formula  space group  system  method  remark  result  experimental value
SnHgPt  F-43m, #216  -  PBEsol  -  volume 21.9 Å³ per atom  -
CsHSeO4  P21/c, #14  -  PBEsol  -  formation energy -1.20 eV per atom  -
Sn2PbAu2Mg  R3m, #160  point defect Ge_{Sn} (3-fold site), 7.14% Ge-doped  PBEsol  -  density of states within about 0.4 eV of the Fermi level 0.390 states/eV per atom  -
ordered MgS0.2Se0.6Te0.2  Imm2, #44  (100) slab, 4.3 Å slab  PBE  -  electron affinity 3.19 eV  -
AlGa2AsSb2  -  (010)-cut slab, thickness ≈ 9 Å, indexed as {100} in the underlying tetragonal cell  TPSS  -  electron affinity 3.90 eV  -
rutile-type PdF2  P42/mnm  (001) surface, 6.9 Å film  PBE  -  surface energy 0.59 J/m²  -
CdZnS2  R3m  (11-20) surface, 5.9 Å film  PBEsol  -  surface energy 0.46 J/m²  -
Al2BaSi2O8  P-3, #147  point defect Ga_{Si}, site fraction 1/6  PBEsol  -  net spin moment of the cell 1 μB; largest spin moment on one atom 0.365 μB  -
Si6Ge5Sn  P3m1, #156  point defect Ga_{Si} (site 4 of 6), 5.56% Ga-doped  PBE  -  lattice constant a 4.019 Å; lattice constant c 19.77 Å; mean distance from the doped site to its 4 nearest neighbours 2.474 Å; change in volume per atom 0.283 %  -
Sc3AlN4  R-3m  (11-20) surface, 6.2 Å film  SCAN  -  electron affinity 2.35 eV  -
HfY2GeO7  Cm, #8  (010) slab, 4.6 Å slab  TPSS  -  ionization potential 4.90 eV  -
As  Cmce, #64  ultrathin sheet, layer count 1  PBEsol+D3(BJ)  -  ionization potential 4.14 eV  -
matlockite-type BiOBr  -  ultrathin sheet, layer count 1  MACE-MPA-0+D3(BJ) (machine-learned potential)  -  formation energy -1.40 eV per atom  -
NiPtCo2Fe2  Amm2, #38  (010) slab, 5.5 Å slab  PET-OMat-S (machine-learned potential)  -  surface energy 2.33 J/m²  -
ordered Mg0.5Cd0.5S0.5Se0.5  P3m1, #156  (11-20) slab, 4.2 Å slab  PBEsol  -  electron affinity 3.59 eV  -
NiPdGe  P4/nmm, #129  point defect Pd_{Ge}^{×}, vs. pure elements, 24 atoms/cell  PET-OMat-S (machine-learned potential)  -  formation energy 2.12 eV  -
MoSSe  P-6m2, #187  point defect Mo_{S}^{×}, 24-atom supercell at +2% (0001) epitaxial strain  HSE06@PBE  doubtful: the step to a band edge, which was taken from another method's bands, may not hold here  computed widest gap near the Fermi level 0.629 eV; computed gap between filled and empty levels 0.629 eV  MoSSe (P3m1): band gap = 1.96 eV (film, 1 layer, 13 K, scanning tunnelling spectroscopy)
FeTi  R-3m, #166  -  PBEsol  -  density of states within about 0.4 eV of the Fermi level 0.402 states/eV per atom; Drude plasma energy (mean over directions) 3.803 eV; Drude plasma energy (in the basal plane) 3.814 eV; Drude plasma energy (along c) 3.782 eV; resistivity times mean free path, ρλ (mean over directions) 19.37 10⁻¹⁶ Ω m²; resistivity times mean free path, ρλ (in the basal plane) 19.25 10⁻¹⁶ Ω m²  -
wurtzite HgSe  P63mc  -  PBEsol  -  volume 29.1 Å³ per atom  HgSe (F-43m): volume = 28.07 Å³/atom (diffraction)
AuTlGa  Imma  -  PET-OMAD-S (machine-learned potential)  -  bulk modulus 67 GPa  -
Ta2InScO8  P2, #3  -  MACE-MPA-0+D3(BJ) (machine-learned potential)  -  volume 12.0 Å³ per atom  -
GaInO3  R32, #155  point defect H_{i}^{×}, vs. pure elements, 40 atoms/cell  r²SCAN  -  formation energy 1.64 eV  -
ordered Sc0.5Al0.5N  R-3m, #166  -  PET-OMAD-S (machine-learned potential)  -  volume 9.7 Å³ per atom  -
Al2NP  R3m  S substituting for N, 1 in 7  mBJ  -  computed widest gap near the Fermi level 0.591 eV; computed gap between filled and empty levels 0.000 eV  -